Computed values

formula & symmetry & case & theory & result & lab value \\
\hline
germanium (Ge) & P-3m1 & substitutional aluminum atom (AlGe), on 1 of 36 sublattice sites & PBEsol & unit-cell parameter a 4.005 angstrom; cell parameter along the c axis 6.603 angstrom; ⟨dNN⟩ (dopant site, 4-fold coordination) 2.458 angstrom; volume change per atom -0.602 % & - \\
ordered In0.5Al0.5P & P-4m2 & tin substituting for aluminum (SnAl), on 1 of 8 sublattice sites & PBEsol & unit-cell parameter a 4.036 angstrom; cell parameter along the c axis 5.700 angstrom; ⟨dNN⟩ (dopant site, 4-fold coordination) 2.592 angstrom; volume change per atom 2.021 % & - \\
lithium hexafluorobismuthate (LiBiF6) & R-3 & - & PBE & unit-cell parameter a 5.380 angstrom; cell parameter along the c axis 14.20 angstrom & a = 5.181, c = 13.99 Å (powder XRD) \\
ordered Sn0.5Si0.5C & P3m1 & - & PBEsol & unit-cell parameter a 3.323 angstrom; cell parameter along the c axis 16.41 angstrom & - \\
barium metatantalate (BaTa2O6) & Pbam & chlorine substituting for oxygen (ClO) (site 2 of 3), 4.17% Cl-doped & PBEsol & unit-cell parameter a 6.098 angstrom; b-axis length 10.81 angstrom; cell parameter along the c axis 3.925 angstrom; ⟨dNN⟩ (dopant site, 2-fold coordination) 2.498 angstrom; volume change per atom 4.164 % & - \\
Pt4Pd & C2/m & Ni substituting for Pt (next to 2 Pd and 10 Pt), under +0.5% of biaxial strain in the (001) plane ({311} on the underlying cubic axes), 3.57% Ni & PBEsol & unit-cell parameter a 9.216 angstrom; b-axis length 2.777 angstrom; cell parameter along the c axis 6.736 angstrom; ⟨dNN⟩ (dopant site, 12-fold coordination) 2.726 angstrom; volume change per atom -0.531 % & - \\
ordered Ga0.2Al0.8P & Imm2 & - & PBEsol & unit-cell parameter a 3.865 angstrom; b-axis length 19.32 angstrom; cell parameter along the c axis 5.463 angstrom & - \\
NiCoAl4 & I422 & - & PBE & unit-cell parameter a 5.782 angstrom; cell parameter along the c axis 5.075 angstrom; calculated density 4.416 g cm⁻³; nearest-neighbor distance averaged over all atoms 2.463 angstrom; mean separation ⟨d⟩ between nickel and its 10 closest neighbors 2.478 angstrom & - \\
SrLa2P2Cl2 & Cc & - & PBEsol & unit-cell parameter a 9.107 angstrom; b-axis length 12.62 angstrom; cell parameter along the c axis 7.448 angstrom & - \\
MgZn2Te3 & Imm2 & - & PBEsol & unit-cell parameter a 4.356 angstrom; b-axis length 13.14 angstrom; cell parameter along the c axis 6.215 angstrom & - \\
ordered Si0.5Ge0.375Sn0.125 & P1 & - & PBE & unit-cell parameter a 4.043 angstrom; b-axis length 7.010 angstrom; cell parameter along the c axis 7.015 angstrom & - \\
ordered W0.25Mo0.75N & P-6m2 & - & LDA & unit-cell parameter a 2.826 angstrom; cell parameter along the c axis 11.29 angstrom & - \\